Simulation summary

TiAu5 (space group P-62m) by optB88-vdW -> average volume per atom 17.8 A^3/atom
Sr2CuInO3Te (space group P4/nmm) by r²SCAN -> average volume per atom 18.0 A^3/atom
ZrSiO4 (space group I-4m2) by rigid-ion Morse (force field) -> average volume per atom 24.4 A^3/atom [observed: ZrSiO4 (I41/amd): volume 10.95 Å³/atom (diffraction)]
AuInSn (space group F-43m) by DFT-LDA -> average volume per atom 23.2 A^3/atom
Li5TaO5 (space group C2/m) by r2SCAN+D3(BJ)-ATM -> average volume per atom 9.6 A^3/atom
Ag2CdSiSe3Te (space group Cm), (100) in-plane biaxial strain of +3% by PET-OMAD-S (machine-learned potential) -> average volume per atom 27.1 A^3/atom
Sb2Te3 (space group Cm) by PET-OMAD-S+D3(BJ) (machine-learned potential) -> average volume per atom 30.1 A^3/atom [observed: Sb2Te3 (R-3m): volume 31.24 Å³/atom (diffraction)]
Pt8Pd2ZnHg (space group I4/mmm) by vdW-DF2 -> average volume per atom 17.6 A^3/atom
Pb4CdTeSe4 (space group I4/m) by BEEF-vdW -> average volume per atom 30.8 A^3/atom
W2Ni (space group I4/mcm) by GGA-PBEsol -> average volume per atom 13.9 A^3/atom
GaAl3P3As (space group Pm) by GGA-PBEsol -> average volume per atom 21.0 A^3/atom
Hf2PtSi2 (space group Immm) by vdW-DF2 -> average volume per atom 17.6 A^3/atom
LiScC (space group F-43m) by PET-OMAD-S+D3(BJ) (machine-learned potential) -> average volume per atom 11.9 A^3/atom
HfTa3CN3 (space group Pm-3m) by HSE -> average volume per atom 10.9 A^3/atom
Ba3MgAg2 (space group P4/mmm) by GGA-PBEsol -> average volume per atom 34.2 A^3/atom
OF2 (space group I41/amd), at 0.5 GPa by PBEsol+D3 -> average volume per atom 13.8 A^3/atom
Ta3WMo2 (space group P4/mmm) by vdW-DF3-opt1 -> average volume per atom 16.4 A^3/atom
LaMgNi2Ga2 (space group P-3m1) by r2SCAN+rVV10 -> average volume per atom 17.8 A^3/atom
LaYAgZn (space group F-43m) by HSE -> average volume per atom 25.9 A^3/atom
HfZrMo4 (space group F-43m) by SG4 -> average volume per atom 17.7 A^3/atom
Cd2Zn2S3Te (space group R3m), (0001) in-plane biaxial strain of -2% by r2SCAN+D4 -> average volume per atom 23.5 A^3/atom
Ti3Pd3GeSi2 (space group P-62m) by OFR2 -> average volume per atom 14.9 A^3/atom
Mg4PtPdGe2 (space group P-6m2) by GGA-PBEsol -> average volume per atom 17.6 A^3/atom
NaH3N3C3O3Cl (space group R3m), -0.75% biaxial strain in the (0001) plane by DFT-LDA -> average volume per atom 12.3 A^3/atom
Pb2MgSSe2 (space group Imm2), +1.5% strain applied along the [100] axis by r²SCAN -> average volume per atom 25.8 A^3/atom
NbTe2H (space group R3m) by rev-vdW-DF2 -> average volume per atom 20.5 A^3/atom
NiAs-type BeS by rev-vdW-DF2 -> average volume per atom 12.3 A^3/atom
Mo3Mn (space group Cmmm) by HSE (remark: doubtful) -> average volume per atom 15.4 A^3/atom
W3Rh (space group Fm-3m) by GGA-PBEsol -> average volume per atom 15.3 A^3/atom
NaAg2ScCl6 (space group R-3), +2% strain applied along the [1-100] axis by PET-OMat-S+D3(BJ) (machine-learned potential) -> average volume per atom 23.6 A^3/atom
ZrTi2SnS8 (space group P2/m), +0.75% biaxial strain in the (001) plane by rVV10 -> average volume per atom 21.8 A^3/atom
YAl2Ge2 (space group P-3m1) by r²SCAN -> average volume per atom 20.7 A^3/atom [observed: volume 20.52 Å³/atom (diffraction)]